First-principles data

HSE06 run on D022 NbPd3 [I4/mmm] (remark: without LO-TO splitting) finished: highest zone-center phonon frequency = 213 cm-1
PBEsol run on LiZrSe2 [P-3m1], +0.75% uniaxial strain along [0001] finished: density of states within about 0.2 eV of the Fermi level = 0.389 states/eV per atom, mean Fermi velocity = 5.379 10⁵ m/s, energy relative to the unstrained cell = 0.258 meV/atom, uniaxial stress, positive in tension = 0.606 GPa
r²SCAN+D3(BJ) run on CuSiO3 [Pmma], +0.5% biaxial strain in the (001) plane (remark: not the ground state) finished: calculated band gap = 1.4 eV; vs expt.: unstrained CuSiO3 (dehydrated dioptase, R-3): band gap 3.52 eV (powder, 300 K, UV-VIS reflectance)
RPA@r²SCAN run on AgAlGeS4 [I-4] finished: formation energy = -0.8 eV/atom
PBEsol run on Cu2Ga2Ge [P-3m1] finished: lowest optical phonon at the zone centre (negative if imaginary) = 59.09 cm⁻¹
HSE06 run on Ta3Ti3CN2 [P3m1] finished: formation energy = -1.1 eV/atom
r2SCAN run on MnCuZn6 [P4/mmm], +2% biaxial strain in the (001) plane, other dimensions held finished: density of states within about 0.2 eV of the Fermi level = 0.264 states/eV per atom, spin polarisation near the Fermi level = -24.70 %, largest spin moment on one atom = 3.775 μB, energy relative to the unstrained cell = 7.163 meV/atom, mean in-plane stress, positive in tension = 3.954 GPa
HLE16 run on AgLiIn2Se4 [I-4] finished: mean electronic relative permittivity = 5.101, long-wavelength refractive index (mean over directions) = 2.259
PBEsol run on AuIn3 [Pmm2] finished: volume = 22 Å³/atom
r2SCAN run on Ti2FeIr2PdAl2 [P-4m2], -1% biaxial strain in the (001) plane finished: calculated band gap = 0.0 eV
r²SCAN0 run on Ca3Ga2P4 [C2/c] finished: calculated smallest direct gap = 2.614 eV
MACE-MPA-0 (machine-learned potential) run on ScAg3As2O8 [C2/m], +1% uniaxial strain along [010] finished: volume = 14 Å³/atom
PBEsol run on V2Mo [P-3m1] finished: resistivity times mean free path, ρλ (mean over directions) = 5.926 10⁻¹⁶ Ω m², resistivity times mean free path, ρλ (in the basal plane) = 5.637 10⁻¹⁶ Ω m², resistivity times mean free path, ρλ (along c) = 6.605 10⁻¹⁶ Ω m², Poisson's ratio (Hill average) = 0.369, longitudinal speed of sound in a polycrystal = 6.231 km/s, transverse speed of sound in a polycrystal = 2.842 km/s
PBEsol run on Al5P2AsSb2 [R3m], -1% biaxial strain in the (0001) plane finished: lowest optical phonon at the zone centre (negative if imaginary) = 38.41 cm⁻¹
MACE-MPA-0 (machine-learned potential) run on CdPb5Se6 [C2/m] finished: volume = 29 Å³/atom
r2SCAN run on MgTiPdIn [F-43m], on the lattice of MgScPdIn finished: calculated band gap = 0.0 eV